First-principles data

1. trigonal ordered AgCl0.25I0.75 (P3m1): PBE+D3 electron effective mass 0.24 m_e
2. SrCaRu2O6 (Imm2), +1.5% uniaxial strain along [100]: SevenNet-l3i5 (machine-learned potential) volume 12.3 Å³/atom
3. orthorhombic FeNiSSe (Pmm2), +1% biaxial strain in the (001) plane: rev-vdW-DF2 volume 17.4 Å³/atom
4. triclinic Y2Ga2AlInN6 (P1), P1 order with 71% unlike pairs: r²SCAN+D3(BJ)-ATM volume 13.6 Å³/atom
5. tetragonal Bi3TiAl2O9 (P4/mmm): LDA volume 10.9 Å³/atom
6. tetragonal La2BiAlO6 (P4/mmm): LDA (remark: doubtful: it includes the strain energy of another functional's geometry) formation energy -2.53 eV/atom
7. CsCl-type AuLi (Pm-3m): PBE+D4 calculated band gap 0.00 eV
8. cubic K3As (Fm-3m): LDA (remark: without LO-TO splitting) highest zone-center phonon 133 cm-1
9. cubic KRbInAgCl6 (F-43m): r2SCAN calculated band gap 1.52 eV
10. monoclinic ordered CdSe0.5Te0.5 (P2): PBEsol volume 27.4 Å³/atom
11. Si2GeSn (P3m1), -3% biaxial strain in the (0001) plane: PET-OMAD-S (machine-learned potential) (remark: without LO-TO splitting) highest zone-center phonon 387 cm-1
12. cubic Li (Im-3m), started as bcc: r2SCAN bulk modulus 13 GPa [measured: bulk modulus = 11.6 GPa (bcc, 298 K)]
13. hexagonal SnP (P-6m2): PBE+D3(BJ) volume 21.8 Å³/atom
14. trigonal Mg3Zn3S5Te (P3m1): r2SCAN formation energy -1.20 eV/atom
15. NaFeF3 (Cmcm): PBEsol density of states within about 0.2 eV of the Fermi level 0.710 states/eV per atom, spin polarisation near the Fermi level -100 %, largest spin moment on one atom 3.393 μB [measured: NaFeF3 (Pnma): ordered moment = 4.242 μB (for Fe, powder neutron diffraction)]
16. trigonal Ge2SbAlTe5 (P3m1), +1% biaxial strain in the (0001) plane: rev-vdW-DF2 energy relative to the unstrained cell 1.348 meV/atom, mean in-plane stress, positive in tension 0.730 GPa
17. orthorhombic FeCo7 (Fmmm), -1% biaxial strain in the (010) plane: PBE density of states within about 0.2 eV of the Fermi level 1.059 states/eV per atom, spin polarisation near the Fermi level -71.79 %, largest spin moment on one atom 2.652 μB, energy relative to the unstrained cell 1.898 meV/atom, mean in-plane stress, positive in tension -2.539 GPa
18. monoclinic ordered Sn0.5Ge0.5Te (Cm): LDA (remark: doubtful: it includes the strain energy of another functional's geometry) formation energy -0.15 eV/atom
19. trigonal AlBN2 (P3m1), -1% biaxial strain in the (0001) plane: PBEsol (remark: without LO-TO splitting) highest zone-center phonon 1148 cm-1
20. Ba2AlNbO6 (P4/mmm): PBEsol bulk modulus 169 GPa
21. tetragonal TaCuAl2 (I4/mmm), on the lattice of TaTiAl2: WC density of states within about 0.2 eV of the Fermi level 1.197 states/eV per atom, mean Fermi velocity 2.614 10⁵ m/s
22. trigonal ordered Ga0.5Al0.5Sb (P3m1): LDA lattice constant a 4.295 Å, lattice constant c 7.085 Å, density 4.991 g/cm³, mean distance to the nearest neighbour 2.634 Å
23. SnGeSSe (Pmc21), +2% biaxial strain in the (001) plane: HSE06@PBE calculated smallest direct gap 1.421 eV
24. monoclinic PtWSe4 (P2/m): rev-vdW-DF2 shortest distance from Se to its first shell of neighbours 2.530 Å, longest distance from Se to its first shell of neighbours 2.585 Å